formula, space group, system, method, remark, result, measured
Ga₂Al₂PAs₃, Cm, +1% strain applied along the [100] axis, DFT-PBE, -, hole mass (harmonic mean over directions) 0.187 m_e, -
CuO₂, Fd-3m, 8 GPa, PBE+U, -, density of states within about 0.4 eV of the Fermi level 0.694 states/eV per atom; spin polarisation near the Fermi level 84.10 %; largest spin moment on one atom 0.496 μB, -
PbSi₃, R3m, -, SevenNet-0 (machine-learned potential), doubtful: it relaxed to a cell whose proportions differ from the given one's by over 8%, volume 25.2 Å³/atom, -
Ti₃CN₂, P2₁/m, -3% (001) biaxial strain, DFT-PBE, -, "density of states within about 0.4 eV of the Fermi level 0.344 states/eV per atom; energy relative to the unstrained cell 33.95 meV/atom; mean in-plane stress, positive in tension -19.14 GPa", -
GaAlP₂, Pmc2₁, -, rSCAN, -, volume 20.3 Å³/atom, -
Cd₄SSeTe₂, Pm, 4 GPa, DFT-HSE06, -, theoretical smallest direct gap 1.111 eV, -
Hf4Al2CN, P-3m1, -, PET-MAD-S 1.6 (machine-learned potential), -, formation energy -0.98 eV/atom, -
W₂SSe₃, P3m1, -, GFN1-xTB (tight binding), -, mean electron effective mass 0.61 m_e, -
AuYTe2, R3m, -, DFT-PBE, -, volume 37.2 Å³/atom, -
InGaN₂, P4/mmm, -, DFT-PBEsol, -, volume 11.2 Å³/atom, -
BaSrZrNbO₆, P4mm, +1.2% (100) biaxial strain, PET-OMAD-S (machine-learned potential), -, volume 14.1 Å³/atom, -
CuIn₅Se₈, P-42m, -1% (001) biaxial strain, PET-OMAD-S (machine-learned potential), -, "energy relative to the unstrained cell 0.753 meV/atom; mean in-plane stress, positive in tension -0.453 GPa", -
BaTi₂SnO₆, Fm-3m, -, SevenNet-0 (machine-learned potential), -, shear modulus (Hill average) 89.53 GPa; Young's modulus (Hill average) 226.9 GPa; elastic constant C11 270.5 GPa; elastic constant C12 108.7 GPa; elastic constant C44 95.80 GPa, -
KLiO, I4/mmm, -, DFT-PBE, -, mean electron effective mass 0.50 m_e, -
cubic perovskite BaMoO₃, Pm-3m, +1% (110) biaxial strain, DFT-PBEsol, -, lowest optical phonon at the zone centre (negative if imaginary) 128.7 cm⁻¹, -
HfZrO4, R-3m, -, DFT-PBEsol, doubtful: it includes the strain energy of another functional's geometry, formation energy -3.56 eV/atom, -
Al₃P₂As, P3m1, -1.5% strain applied along the [0001] axis, GFN1-xTB (tight binding), -, "energy relative to the unstrained cell 1.741 meV/atom; uniaxial stress, positive in tension -1.740 GPa", -
inverse perovskite La₃InN, -, +2.4% (001) biaxial strain, DFT-PBEsol, -, volume 26.9 Å³/atom, unstrained La3InN (Pm-3m): volume 26.96 Å³/atom (diffraction)
A-type Sc₂O₃, -, -, SCAN, -, theoretical band gap 3.89 eV, "Sc2O3 (cubic, Ia-3): band gap 6.0 eV"
LaBiAl₂O₆, R32, "(0001)-plane biaxial strain: +1.5%, cell clamped out of plane", DFT-PBE, -, mean electron effective mass 0.34 m_e, -
ZnSnSe₂, Pm, -, DFT-PBEsol, -, formation energy -0.42 eV/atom, -
MgZn₅S₃Se₃, P3m1, -, revPBE, -, theoretical band gap 1.74 eV, -
AgAl, R-3m, -3% strain applied along the [1-100] axis, MACE-MPA-0 (machine-learned potential), -, "energy relative to the unstrained cell 2.880 meV/atom; uniaxial stress, positive in tension -1.901 GPa", -
Li₂TiWO₆, R3, -, DFT-PBEsol, doubtful: it includes the strain energy of another functional's geometry, formation energy -2.51 eV/atom, -
YTaReZn, F-43m, -, MACE-MPA-0 (machine-learned potential), -, bulk modulus 146 GPa, -
Si₂CGe, R3m, +4.5% (0001) biaxial strain, DFT-PBE, -, theoretical band gap 0.00 eV, -
YScTaNbO₈, P2, "-3.6% strain along [001], no Poisson relaxation", PET-OMat-S (machine-learned potential), -, "energy relative to the unstrained cell 13.95 meV/atom; uniaxial stress, positive in tension -10.10 GPa", -
HfTiO₄, I-4m2, "(001)-plane biaxial strain: +1.5%, cell clamped out of plane", DFT (LDA), -, theoretical band gap 2.06 eV, "HfTiO4 (orthorhombic, Pbcn): optical gap 3.42 eV (film, annealed, indirect allowed transition, XPS Hf:Ti 0.38:0.62, optical absorption)"
hcp Ag, -, initial structure: hcp, DFT-PBE, -, volume 17.9 Å³/atom, volume 17.81 Å³/atom (diffraction)
TaWMo₂Se₈, Pmm2, -, vdW-DF-cx, doubtful: it includes the strain energy of another functional's geometry, formation energy -0.69 eV/atom, -
Pt2HfSi, P21/m, -, DFT-PBEsol, -, mean distance from the Hf site to its 8 nearest neighbours 2.833 Å, -
CuGaO2, Pna21, -, r²SCAN+D3(BJ), doubtful: it includes the strain energy of another functional's geometry, energy relative to the P3m1 structure -164.4 meV/atom, -